At the optB88-vdW level, Bi2S2Te (space group R3m, no. 160) shows a calculated minimum vertical band gap of 0.497 eV.
At the DFT (r2SCAN) level, TaAlN (space group P4/nmm, no. 129) shows an enthalpy of formation of -0.68 eV per atom.
At the PBEsol+DMFT level, FeCuGa2 (space group P4/mmm, no. 123) (-1.2% [001] uniaxial strain) shows a maximum PM-phase persistent d-shell moment of 1.054 Bohr magnetons, a largest instantaneous d-shell moment m_inst of 1.917 Bohr magnetons and a quasiparticle mass renormalisation of 2.679.
At the vdW-DF-cx level, Ba2Ag3Se2Te2 (space group I4/mmm, no. 139) shows a density of electronic states g(E) within roughly 0.2 eV on either side of the Fermi level of 0.153 states/eV per atom.
According to DFT (r2SCAN), Y4RhTe3 (space group Cmmm, no. 65) has a mean atomic volume of 28.6 Å³ per atom.
According to HSE06+D3(BJ), C2N2S3 (space group Pnma, no. 62) (remark: without LO-TO splitting) has an ω_max(Γ) of 2267 cm-1.
According to PET-OMat-S (machine-learned potential), Hg4Zn4Se7Te (space group P3m1) has a shear modulus (VRH average) of 16.76 GPa, an isotropic Young's modulus in the Voigt–Reuss–Hill (VRH) scheme of 44.73 GPa, an elastic modulus C11 of 64.58 GPa, an elastic modulus C12 of 33.91 GPa, an elastic modulus C13 of 30.86 GPa and an elastic modulus C33 of 88.56 GPa.
At the hybrid DFT (HSE06) level, K2IrBr6 (space group Fm-3m) shows a calculated E_gap of 0.00 eV.
At the vdW-DF-cx level, wurtzite indium(III) phosphide ([0001]–[1-100] shear strain: +2.25%) shows a hole conductivity effective mass (directional harmonic mean) of 0.126 m_0, an energy difference ΔE with respect to the unstrained lattice of 1.003 meV atom⁻¹ and a τ_shear of 0.549 GPa. Experimentally, InP (P63mc) has a hole mass of 0.25 m_e (nanostructure, in the basal plane, magneto-photoluminescence up to 29 T).
According to DFT (r2SCAN), Cs2HI (space group P4/mbm, no. 127) has a me* of 0.67 m_0.
According to hybrid DFT (HSE06), HfV2N2 (space group Immm, no. 71) has a calculated E_gap of 0.00 eV.
According to HSE06+D3, C22H14 (space group P-1) (at 1 GPa) has a calculated E_gap of 1.11 eV. In the lab, C22H14 (P-1) at ambient pressure shows an optical gap of 1.78 eV (10 K, reflectance and transmission).